Computed values

1. Th2Ni11Zn6 in R-3m, (10-10) surface, no spin: r2SCAN surface energy 1.68 J/m²
2. Pt9Ge2As6 in Fm-3m, (331) surface: r2SCAN+rVV10 surface energy 1.11 J/m²
3. KMgAl3TiSi2O12 in C2: HSE06 calculated least direct gap 5.12 eV
4. CeO$_{16}$Th$_{7}$ in R$\bar{3}$m: r2SCAN bulk modulus 198 GPa
5. SbSI in P-3m1: r2SCAN+D4 volume 31.2 Å³ per atom; vs experiment: SbSI (Pnma): volume 29.73 Å³/atom (diffraction)
6. Al$_{4}$GePd$_{3}$ in R$\bar{3}$m: r2SCAN density 6.26 g/cm³, cohesive energy 4.39 eV/atom, states at Fermi level 0.31 per eV per atom
7. ZnBe3Te4 in P3m1, (11-20) surface: r2SCAN+rVV10 ionization energy 5.40 eV
8. AlCdInO$_{4}$ in P4$_{1}$22: HSE06 calculated band gap 3.22 eV
9. Al$_{2}$Br$_{2}$Se$_{8}$Ti$_{3}$ in R$\bar{3}$m, (01$\bar{1}$2) surface: r2SCAN+rVV10 surface energy 0.26 J/m²
10. Si$_{2}$Ta$_{3}$W in Fmm2: r2SCAN volume 15.6 Å³ per atom
11. lead tetrachloride in C2/c, Sb$_{\mathrm{Pb}}$ center: the study of a defect in HSE06 (with r2SCAN+rVV10's lattice and size correction) defect's acceptor level by HSE06, above the valence-band top 2.46 eV, defect's deepest level by HSE06, from the nearer band edge 0.97 eV, dopant donor level below the conduction-band bottom, by HSE06 0.97 eV
12. Co$_{17}$Ir$_{3}$Th$_{4}$ in P$\bar{6}$2m: r2SCAN bulk modulus 165 GPa